Simulation summary

DFT (PBE) predicts that Sn₃Ge₂Si [No. 156] has a length of lattice vector a of 4.348 Å and a c lattice constant of 10.77 Å.

HSE03 predicts that a (100)-oriented GaAl₂AsSb₂ surface [No. 44] (4.2 Å thick layer) has a conduction band minimum below the vacuum level of 3.54 eV.

r2SCAN meta-GGA predicts that a neutral Al interstitial in wurtzite AlN [P63mc] (48-atom cell) has a total spin magnetic moment of the cell of 1 μB and a largest atomic spin magnetic moment of 0.046 μB.

PBE+D4 gives a (100)-oriented In₂AlN₃ surface [No. 36] (15.4 Å thick layer) (remark: doubtful: it includes the strain energy of another functional's geometry) an E_surf of 1.76 J/m^2.

MACE-MPA-0 (machine-learned potential) predicts that a (110)-oriented zircon-type BNbO₄ surface (6.6 Å thick layer) has an E_surf of 1.27 J/m^2.

DFT (PBE) gives TiTa₂MoSi₈ [No. 25] a length of lattice vector a of 3.539 Å, a unit-cell edge length b of 3.569 Å, a c lattice constant of 13.99 Å, a ρ of 6.864 g/cm³, a ⟨dNN⟩ of 2.516 Å and an avg. distance from Ta to its 8 NNs of 2.651 Å.

DFT (PBEsol) gives a (010)-oriented ordered Cd₀.₅Zn₀.₅Se₀.₇₅Te₀.₂₅ surface [No. 8] (4.2 Å thick layer) an IP of 5.83 eV.

DFT-LDA gives a sheet of 1T-HfS2 [P-3m1] (5 layers) an IP of 6.40 eV.

PBE+U gives a (010)-oriented TiNbO₄ surface [No. 65] (13.5 Å thick layer) a calculated Eg of 0.00 eV.

DFT (PBEsol) gives the (101) surface of Ni2TlSe2 [I4/mmm] (3.7 Å film) an E_vac − EF of 4.53 eV.

PET-MAD-S 1.6 (machine-learned potential) gives YSc₃Cu₄ [No. 229] a ΔEf of -0.25 eV atom⁻¹.

DFT (PBE) gives ZrVZn [No. 74] a ΔEf of -0.10 eV atom⁻¹.

DFT (PBEsol) predicts that SrCaAsH [No. 47] has a calculated Eg of 0.00 eV.

DFT (PBEsol) gives CoNiGeSi [No. 4] a shortest interatomic distance d_min of 2.306 Å.

optB86b-vdW gives scandium replacing yttrium in AlB2-type YB₂ (substituted fraction x = 1/8) (remark: doubtful: it includes the strain energy of another functional's geometry) a substitution energy of -0.45 eV.

MACE-MPA-0 (machine-learned potential) gives RbAu [No. 221] a mean atomic volume of 36.5 Å^3/atom. As measured, it has a volume of 34.64 Å³/atom (diffraction).

r2SCAN meta-GGA predicts that an ultrathin sheet of alpha-SnS [No. 62] (N = 5 layers) has a conduction band minimum below the vacuum level of 3.43 eV. Measurements on SnS (Pnma) find an electron affinity of 3.65 eV (single crystal, 300 K, XPS and IPES).

DFT (PBE) gives a neutral hafnium vacancy in ordered Hf₀.₅Zr₀.₅C [No. 166] (+1% equibiaxial strain in (0001) ∥ cubic {111}, supercell size: 32 atoms, pure elemental reservoirs) an energy of formation of 9.38 eV.

DFT (PBEsol) gives manganese replacing lithium (next to 1 Cd, 10 Li and 3 Zn) in ordered Li₃Cd₀.₅Zn₀.₅ [No. 166] (substituted fraction x = 1/24) an electronic DOS in a window of about ±0.4 eV centered on the Fermi energy of 0.459 states/eV per atom, a spin polarization near the Fermi level of -11.75 %, a total spin magnetic moment of the cell of 3.966 μB and a largest atomic spin magnetic moment of 3.699 μB.

vdW-DF2 predicts that an ultrathin sheet of CuCrBr₄ [No. 10] (1-layer slab) has an E_vac − EF of 5.77 eV.

DFT (PBE) predicts that the (010) surface of HfZrO4 [P21/m] (7.1 Å film) has a conduction band minimum below the vacuum level of 2.26 eV.

DFT (PBE) gives PdNiSi₂ [No. 4] an electronic DOS in a window of about ±0.2 eV centered on the Fermi energy of 0.309 states/eV per atom.

DFT (PBE) gives a neutral N vacancy (next to 2 Sc and 4 Ti) in ScTiN2 [Pmmn] (32-atom cell) an electronic DOS in a window of about ±0.4 eV centered on the Fermi energy of 0.326 states/eV per atom.

DFT (PBE) predicts that HgZnSeS [P3m1] has a length of lattice vector a of 4.098 Å, a c lattice constant of 6.897 Å, a ρ of 6.240 g/cm³, a ⟨dNN⟩ of 2.486 Å and an avg. distance from S to its 4 NNs of 2.481 Å.

HSEsol predicts that a sheet of BiSbS3 has an IP of 6.39 eV.

DFT (PBE) predicts that the (11-20) surface of AuCu [P-6m2] (5.7 Å film) has an electronic DOS in a window of about ±0.2 eV centered on the Fermi energy of 0.374 states/eV per atom.

revPBE predicts that the (11-20) surface of Al4P2AsSb [R3m] (8.1 Å film) has an IP of 4.93 eV.

DFT (PBE) gives the (010) surface of ZrTi2N3 [Immm] (6.6 Å film) an E_vac − EF of 2.67 eV.

DFT (PBE) gives a neutral arsenic vacancy (site 2 of 6) in ordered Ga₀.₅Al₀.₅As [No. 156] (calculated in a cell of 36 atoms) (remark: doubtful) a calculated widest gap in the density of states around EF of 0.305 eV.

DFT (PBEsol) gives the (010) surface of HfZr2N3 [Immm] (9.1 Å film) an E_vac − EF of 2.20 eV.

SevenNet-l3i5+D3(BJ) (machine-learned potential) gives WV2MoO10 [P-4] (remark: doubtful: it relaxed to a cell whose proportions differ from the given one's by over 8%) a wavenumber of the lowest-lying optical phonon at the Brillouin zone centre (negative if imaginary) of 93.09 cm-1.

HSE06 hybrid DFT gives a neutral magnesium vacancy in a sheet of CaMg₂I₆ (calculated in a cell of 27 atoms) (remark: doubtful) an IP of 6.56 eV.